At the r2SCAN level, PtCu3 in Pmm2 (-2% uniaxial strain parallel to [010]) shows a density of states within about 0.2 eV of the Fermi level of 0.304 states/eV per atom, a mean Fermi velocity of 6.681 10⁵ m/s, an energy relative to the unstrained cell of 3.953 meV/atom and a uniaxial stress, positive in tension of -4.688 GPa.
At the PET-OMat-S (machine-learned potential) level, PtCdIn in P4/nmm shows a shear modulus (Hill average) of 14.28 GPa, a Young's modulus (Hill average) of 40.51 GPa, an elastic constant C11 of 104.6 GPa, an elastic constant C12 of 73.55 GPa, an elastic constant C13 of 72.16 GPa and an elastic constant C33 of 103.8 GPa.
According to PET-OMat-S (machine-learned potential), Cs4Au2BiP in Amm2 has a shear modulus (Hill average) of 3.73 GPa, a Young's modulus (Hill average) of 10.21 GPa, a Poisson's ratio (Hill average) of 0.371, a longitudinal speed of sound in a polycrystal of 1.771 km/s, a transverse speed of sound in a polycrystal of 0.803 km/s and an elastic Debye temperature of 77.63 K.
Measurements on TiO2 (I41/amd) find an electron mass of 1 m_e (anatase, smallest effective mass, slightly oxygen-deficient). At the vdW-DF-cx level, anatase (TiO2) shows a mean electron effective mass of 0.55 m_e.
At the EV93 level, Pb3SnSe4 in I-42m (same cell size and shape as Cd3SnSe4) shows a density of states within about 0.2 eV of the Fermi level of 0.390 states/eV per atom.
At the r2SCAN+D3(BJ) level, β-V2O5 shows a hole mass (harmonic mean over directions) of 2.353 m_e.
At the PET-MAD-S 1.6+D3(BJ) (machine-learned potential) level, CClN in R3m shows a lowest optical phonon at the zone centre (negative if imaginary) of 122.3 cm⁻¹.
At the BEEF-vdW level, TiMo5NiPt in Pmm2 (same cell size and shape as TiTa5NiPt) shows a density of states within about 0.2 eV of the Fermi level of 1.283 states/eV per atom.
According to PBEsol, InSnBi in I4mm has a bulk modulus of 49 GPa.
According to LDA, MoTe2 in P63mc (on the lattice of ZrTe2) has a density of states within about 0.2 eV of the Fermi level of 0.708 states/eV per atom.
At the GW (G0W0@PBEsol) level, rock-salt TaC (-3.6% equibiaxial strain in (111)) shows a calculated band gap of 0.00 eV.
According to r2SCAN+SOC, Pd3PtCu4 in P4/mmm (P4/mmm chemical order, 50% hetero-pairs) has a density of states within about 0.4 eV of the Fermi level of 1.013 states/eV per atom and an energy relative to the Im-3m order of 4.057 meV/atom.
At the EAM (force field) level, CoPd3Pt3 in R3m (remark: without LO-TO splitting) shows a highest zone-center phonon frequency of 252 cm-1.
At the SCAN level, ordered BaZr0.5Hf0.5O3 in P4/mmm shows a calculated smallest direct gap of 4.046 eV.
Measurements on Ag2O (Pn-3m) find a volume of 17.50 Å³/atom (diffraction). At the WC level, Ag2O in Fd-3m shows a volume of 34.3 Å³/atom.
According to LDA, Ca4Ni4Pb in C2/m (remark: doubtful: it includes the strain energy of another functional's geometry) has a formation energy of -0.14 eV/atom.
At the r2SCAN level, MnNi6 in C2/m (remark: doubtful: it includes the strain energy of another functional's geometry) shows a formation energy of -0.05 eV/atom.
At the r2SCAN level, VW2Si6 in Immm (external pressure of 4 GPa) shows a density of states within about 0.2 eV of the Fermi level of 0.280 states/eV per atom.
Experiment gives TiPd (Pmma) a = 4.56 Å (powder, X-ray diffraction, on the paper's own axes). At the r2SCAN level, B19 TiPd shows a lattice constant a of 4.568 Å, a lattice constant b of 2.782 Å, a lattice constant c of 4.872 Å, a density of 8.275 g/cm³ and a mean distance to the nearest neighbour of 2.727 Å.
At the PET-OMAD-S (machine-learned potential) level, Ti2S3 in R-3 ([11-20] axis strained by +3%, remaining dimensions unchanged) shows an energy relative to the unstrained cell of 6.640 meV/atom and a uniaxial stress, positive in tension of 4.157 GPa.
At the PBEsol+SOC level, NpRh2Ge2 in I4/mmm ([001] axis strained by +4.5%, remaining dimensions unchanged) shows a density of states within about 0.2 eV of the Fermi level of 1.498 states/eV per atom, a largest spin moment on one atom of 3.393 μB and a largest orbital moment on one atom, in size of 3.339 μB.
As measured, SiC (β, cubic, F-43m) has a formation enthalpy of -65.3 kJ/mol (298 K). According to GAM, 84R-SiC has a formation energy of -0.09 eV/atom.
At the PBEsol level, PbHfS3 in R-3c shows an energy relative to the Pm-3m structure of -164.6 meV/atom.
At the BEEF-vdW level, Ag6PNbS8 in P-4m2 shows a volume of 31.8 Å³/atom.
At the HSE06 level, wurtzite-derived Mg2PN3 shows a formation energy of -1.08 eV/atom.
According to r2SCAN, V3GeN in Cmcm has a volume of 11.8 Å³/atom.
At the vdW-DF-C09 level, LaCdGa2Al4 in P4/mmm shows a volume of 20.6 Å³/atom.
At the HSE06 level, TiMoIr4Ag2 in P-4m2 shows a formation energy of -0.01 eV/atom.
At the HSE06 level, NbB in Pnma shows a formation energy of -0.93 eV/atom.
According to PBEsol, CoPt2Ni9 in P4/mmm has a net magnetic moment of 0.67 μB/atom.
According to GFN1-xTB (tight binding), cubic BN (under biaxial strain of +2% in the (111) plane, other dimensions fixed) has an energy relative to the unstrained cell of 14.92 meV/atom and a mean in-plane stress, positive in tension of 19.40 GPa.
At the PET-OMat-S (machine-learned potential) level, BaCuSi2 in Cmcm shows a volume of 21.4 Å³/atom.